At the HSE level, the potassium ruthenium hydride K2RuH6 (space group P-3m1) shows a calculated band-gap energy of 1.66 eV.
At the HSE level, the niobium sulfide NbS (space group P-6m2) ((10-10) plane strained biaxially by +2%) shows a calculated band-gap energy of 0.00 eV.
At the r²SCAN level, Ag7Au (space group C2/m) (on the lattice of Ag7Cu) shows a calculated band-gap energy of 0.00 eV.
At the r2SCAN+rVV10 level, Mn2AlB2 MAB phase (space group Cmmm) ((001) plane strained biaxially by +1.2%) shows a calculated band-gap energy of 0.00 eV. Experimentally, unstrained Mn2AlB2 (Cmmm) has a band gap of 0 eV (metallic, no gap).
According to r²SCAN, the lead tin selenide Pb4Sn3Se7 (space group R3m) has a calculated band-gap energy of 0.15 eV.
According to rev-vdW-DF2, the zirconium niobium silicide Zr2NbSi2 (space group P4/mbm) (-2.4% uniaxial strain parallel to [110]) has a calculated band-gap energy of 0.00 eV.
At the LDA (VWN) level, Si6C5Sn (space group P3m1) shows a calculated band-gap energy of 0.00 eV.
At the GGA-PBEsol level, the hafnium oxide Hf3O5 (space group C2/c) (at the lattice parameters of Ti3O5) shows a calculated band-gap energy of 0.00 eV.
According to DFT-LDA, the Y-Ni-Al compound YNiAl2 (space group Cmcm) has a calculated band-gap energy of 0.00 eV.
According to r2SCAN+rVV10, the Sc-Zr-Ti-Co compound Sc2ZrTiCo4 (space group P4/mmm) (+3.6% biaxial (100) strain at constant perpendicular cell length) (remark: doubtful) has a calculated band-gap energy of 0.00 eV.
According to r²SCAN, L12 TaCo3 (space group Pm-3m) (+3% uniaxial strain parallel to [111]) has a calculated band-gap energy of 0.00 eV.
According to HISS, the Hf-V-Ni compound HfVNi4 (space group Pmmn) has a calculated band-gap energy of 0.00 eV.
At the r2SCAN+D3(BJ) level, C4N5S3 (space group P-1) ((100) plane strained biaxially by +2%) shows a calculated band-gap energy of 0.00 eV.
At the MVS level, the calcium tin oxide Ca3SnO5 (space group I4/mcm) shows a calculated band-gap energy of 2.14 eV.
At the DFT-LDA level, Pb4HgS5 (space group R-3m) shows a calculated band-gap energy of 0.53 eV.
According to r2SCAN+D3(BJ), Nb2CSe2 (space group R-3m) ((0001) plane strained biaxially by -1%) has a calculated band-gap energy of 0.00 eV.
According to GGA-PBEsol, the Fe-Ni-Pb compound Fe2NiPb (space group P4/mmm) has a calculated band-gap energy of 0.00 eV.
According to HSE, the barium strontium hafnium oxide Ba2SrHf3O9 (space group P4/mmm) has a calculated band-gap energy of 5.19 eV.
According to HSE, the Pd-Au-Ag-Sn compound PdAuAgSn2 (space group P3m1) has a calculated band-gap energy of 0.00 eV.
At the HSE level, the indium aluminum antimonide InAlSb2 (space group P3m1) shows a calculated band-gap energy of 1.08 eV.
According to B3LYP, LaPtSbO6 (space group P312) (-2.4% biaxial (10-10) strain at constant perpendicular cell length) has a calculated band-gap energy of 4.62 eV.
At the r2SCAN+rVV10 level, the tin platinum sulfide SnPtS4 (space group P3m1) ((0001) plane strained biaxially by -3%) shows a calculated band-gap energy of 1.37 eV.
According to WC, Si3GeC6 (space group Cm) (+1.2% uniaxial strain parallel to [100]) has a calculated band-gap energy of 0.33 eV.
According to HSE, the Ba-Eu-Ir-Zn compound BaEuIrZn6 (space group P3m1) (at the lattice parameters of BaCaIrZn6) has a calculated band-gap energy of 0.00 eV.